{"compound": "HfZr3Sn2N2", "space_group": "P3m1", "method": "r2SCAN", "formation energy per atom [eV per atom]": -1.19}
{"compound": "Ag2GaSn", "space_group": "No. 11", "method": "r2SCAN", "formation energy per atom [eV per atom]": 0.09}
{"compound": "Nb2Mn3Ni", "space_group": "R-3m", "method": "r2SCAN", "formation energy per atom [eV per atom]": -0.09}
{"compound": "LaNiRhSi2", "space_group": "No. 129", "method": "r2SCAN", "formation energy per atom [eV per atom]": -0.98}
{"compound": "Sc6C2ON2", "space_group": "C2/m", "method": "r2SCAN", "formation energy per atom [eV per atom]": -1.72}
{"compound": "Ba2CmMoO6", "space_group": "No. 2", "method": "r2SCAN+U", "formation energy per atom [eV per atom]": -2.97}
{"compound": "UGa2", "space_group": "P6/mmm", "method": "r2SCAN", "formation energy per atom [eV per atom]": -0.39, "lab value": "formation enthalpy = -121.2 kJ/mol (298.15 K, liquid gallium solution calorimetry)"}
{"compound": "Cr2Ni5Rh2", "space_group": "No. 12", "method": "r2SCAN", "formation energy per atom [eV per atom]": 0.02}
{"compound": "La2PdN", "space_group": "No. 63", "method": "r2SCAN", "formation energy per atom [eV per atom]": -1.13}
{"compound": "Rb6BaBr8", "space_group": "No. 225", "method": "r2SCAN+rVV10", "formation energy per atom [eV per atom]": -2.06}
{"compound": "Sr2Ti2O5", "space_group": "No. 65", "method": "r2SCAN+U", "formation energy per atom [eV per atom]": -3.16}
{"compound": "CaRh2GeP", "space_group": "No. 107", "method": "r2SCAN", "formation energy per atom [eV per atom]": -0.99}